Cd2SeTe in R3m
functional: r2SCAN
lowest ω_opt(Γ) (< 0 if imaginary): 30.92 cm-1

CdZnO2 in Cm, +1% uniaxial strain along [010], other dimensions held
functional: PBE
strain energy Es: 0.601 meV per atom
uniaxial stress σ (positive in tension): 1.533 GPa

Pb3SnS2Se2 in Pmmm
functional: r2SCAN
formation energy from the elements: -0.60 eV atom⁻¹

TaNbN2 in P-6
functional: PBEsol
lowest ω_opt(Γ) (< 0 if imaginary): 152.0 cm-1

ZrSnS4, sheet
functional: r2SCAN
ionization potential: 6.85 eV

3C-GeC
functional: GFN1-xTB (tight binding)
mean atomic volume: 12.4 Å³ per atom

CsNa3S2 in C2/m
functional: PBEsol+D3(BJ)
average electron effective mass: 0.30 m_0

Ni3TeO6 in R3, spins alternating (10-10) planes
functional: HSE06
largest local magnetic moment (spin contribution): 1.735 μB
measured: Ni3TeO6 (R3): ordered moment 2.03 μB (for Ni, neutron powder diffraction)

WTiSi2 in Pmc2_1, +1% uniaxial strain along [001]
functional: rSCAN
density of states within about 0.2 eV of the Fermi energy: 0.676 states/eV per atom

AgCu2Al3O6 in C2/m
functional: revPBE+D3(BJ)
directionally averaged hole effective mass (harmonic mean): 1.476 m_0

V2Se5 in Pbam
functional: PBEsol
computed band-gap energy: 0.00 eV

C, nanosheet, -1% biaxial strain in its plane
functional: PBEsol
avg. in-plane σ2D (tension > 0): -4.484 N/m